Calculated properties

Crystal; Symmetry; Method; Lattice parameter along the a axis [Å]; b-axis lattice constant [Å]; Cell parameter along the c axis [Å]; ρ_calc [g/cc]; Nearest-neighbor distance averaged over all atoms [Å]; Lattice angle β of the conventional cell [deg]; experimental value
monoclinic tantalum diarsenide; #12; DFT (PBE); 9.444; 3.421; 7.843; 9.986; 2.624; 119.7; a = 9.338, b = 3.385, c = 7.757 Å (monoclinic NbAs2-type, single crystal, 300 K, single-crystal X-ray diffraction, on the paper's own axes), density = 10.34 g/cm³ (NbAs2 type, X-ray density, X-ray diffraction)